DFT results

At the HSEsol level, Rb2PdCl4 (P4/mmm) shows a V/N of 31.9 Å^3/atom.
At the r2SCAN+rVV10 level, RbAlF4 (I4/mcm) shows a V/N of 14.0 Å^3/atom. In experiments on RbAlF4 (P4/mbm), the volume is 13.84 Å³/atom (diffraction).
According to PBE, Y2Hf5O13 (P1) has a V/N of 12.2 Å^3/atom.
According to r²SCAN, TiOF (I41md) has a V/N of 12.6 Å^3/atom.
At the PBE level, MgOs2Si (Fm-3m) shows a V/N of 13.7 Å^3/atom.
According to r²SCAN, Gd3Si2O6Cl5 (C2/m) has a V/N of 20.0 Å^3/atom.
According to PBE, GdRh3B2 (P6/mmm) has a V/N of 13.4 Å^3/atom. As measured, it has a volume of 13.11 Å³/atom (diffraction).
At the r2SCAN+U level, Na2NiRhO6 (C2/c) shows a V/N of 11.8 Å^3/atom.